{"compound": "C6H4Br2S", "space_group": "P21/c", "system": "at 0.5 GPa", "method": "HSE06+D3", "theoretical smallest direct gap [eV]": 3.590, "hole mass (harmonic mean over directions) [m_e]": 2.359}
{"compound": "intermetallic Pt4NiHg", "space_group": "P4/mmm", "system": "on the lattice of Pt4NiZn", "method": "HSEsol", "theoretical band gap [eV]": 0.00}
{"compound": "V2Ti2O7 (vanadium titanium oxide)", "space_group": "C2/m", "method": "PET-OMat-S (machine-learned potential)", "volume [Å³/atom]": 12.7}
{"compound": "PdNiGe2 (palladium nickel germanide)", "space_group": "P21/m", "system": "at 3 GPa", "method": "PBEsol", "density of states within about 0.2 eV of the Fermi level [states/eV per atom]": 0.322}
{"compound": "HfTiSi (hafnium titanium silicide)", "space_group": "P4/nmm", "method": "PET-MAD-S 1.6 (machine-learned potential)", "bulk modulus [GPa]": 120}
{"compound": "intermetallic Ta6Pd7", "space_group": "R-3m", "method": "PET-OMat-S (machine-learned potential)", "elastic constant C44 [GPa]": 45.12, "Poisson's ratio (Hill average)": 0.348, "longitudinal speed of sound in a polycrystal [km/s]": 4.509, "transverse speed of sound in a polycrystal [km/s]": 2.176, "elastic Debye temperature [K]": 285.5}
{"compound": "CdBr2 (cadmium bromide)", "system": "atomically thin sheet, -1% uniaxial strain in its plane, at right angles to a shortest lattice vector", "method": "MACE-MPA-0+D3(BJ) (machine-learned potential)", "energy relative to the unstrained cell [meV/atom]": 0.318, "uniaxial stress, positive in tension [N/m]": -0.220}
{"compound": "intermetallic IrCo2Cu2Al", "space_group": "Imm2", "system": "at 3 GPa", "method": "HSE06", "magnetic moment [μB/atom]": 0.78}
{"compound": "BeCd4Te5", "space_group": "I-4", "method": "PBEsol", "remark": "doubtful", "mean electronic relative permittivity": 8.719, "long-wavelength refractive index (mean over directions)": 2.953}
{"compound": "VTe2 (vanadium telluride)", "space_group": "P63mc", "system": "+2.25% biaxial strain in the (0001) plane", "method": "r²SCAN+rVV10", "density of states within about 0.2 eV of the Fermi level [states/eV per atom]": 0.754, "spin polarisation near the Fermi level [%]": 73.56, "largest spin moment on one atom [μB]": 1.637}
{"compound": "Ti2PdNiSi4 (titanium palladium nickel silicide)", "space_group": "Pm", "system": "-2.4% uniaxial strain along [010]", "method": "PBEsol", "volume [Å³/atom]": 13.4}
{"compound": "MgPbSnTe3 (magnesium lead tin telluride)", "space_group": "P3m1", "system": "-3% uniaxial strain along [0001]", "method": "HSE06", "volume [Å³/atom]": 30.6}
{"compound": "intermetallic V2Pd3", "space_group": "I4/mmm", "method": "r2SCAN", "formation energy [eV/atom]": -0.23}
{"compound": "Be2CuScTe4", "space_group": "Aem2", "method": "HSE06", "formation energy [eV/atom]": -0.61}
{"compound": "C14H4Se12", "space_group": "P-1", "method": "r²SCAN+D3(BJ)", "volume [Å³/atom]": 17.2}
{"compound": "Ga4InP2As3", "space_group": "Imm2", "system": "-4.5% biaxial strain in the (001) plane", "method": "r2SCAN", "remark": "doubtful", "electron effective mass [m_e]": 0.18}
{"compound": "YS (yttrium sulfide)", "space_group": "Fm-3m", "system": "on the lattice of LaS", "method": "HSE06", "elastic constant C44 [GPa]": 17.89, "Poisson's ratio (Hill average)": 0.244, "longitudinal speed of sound in a polycrystal [km/s]": 4.244, "transverse speed of sound in a polycrystal [km/s]": 2.468, "elastic Debye temperature [K]": 278.4, "experimental value": "unstrained YS (Fm-3m): C44 30 GPa, transverse speed of sound 3.181 km/s (single crystal, isotropic average of ultrasonic single-crystal elastic constants), Debye temperature 370 K (from elastic constants, calculated from measured sound velocities, sound velocity); unstrained YS (NaCl type, Fm-3m): Poisson's ratio 0.284 (polycrystal), longitudinal speed of sound 5794 m/s (polycrystal)"}
{"compound": "Na3BrI2", "space_group": "P1", "system": "Cm order with 56% unlike pairs", "method": "HSE06", "theoretical band gap [eV]": 4.69}
{"compound": "Sc5BiSe4 (scandium bismuth selenide)", "space_group": "Immm", "system": "+1% biaxial strain in the (001) plane", "method": "r2SCAN", "lattice constant a [Å]": 3.983, "lattice constant b [Å]": 5.656, "lattice constant c [Å]": 19.53, "density [g/cm³]": 5.659, "mean distance to the nearest neighbour [Å]": 2.745, "shortest distance from Bi to its first shell of neighbours [Å]": 2.828}
{"compound": "intermetallic Fe4Pt6CoNi", "space_group": "P4/mmm", "system": "at 4 GPa", "method": "PBEsol", "change in volume [%]": -1.387}
{"compound": "ordered GaTe0.5Se0.5", "space_group": "P-6m2", "method": "MACE-MPA-0+D3(BJ) (machine-learned potential)", "formation energy [eV/atom]": -0.45}
{"compound": "As2Se3", "space_group": "C2/m", "system": "at 3 GPa", "method": "HSE06+D3", "electron effective mass [m_e]": 0.15, "experimental value": "As2Se3 (phase not stated) at ambient pressure: electron mass 0.36 m_e"}
{"compound": "intermetallic YSc2Pd3", "space_group": "P4/mmm", "system": "+1.6% biaxial strain in the (001) plane, other dimensions held", "method": "WC", "theoretical band gap [eV]": 0.00}
{"compound": "AgAl3Bi2Se2 (silver aluminum bismuth selenide)", "space_group": "P-4m2", "system": "at 2 GPa", "method": "PET-OMat-S (machine-learned potential)", "volume [Å³/atom]": 28.2}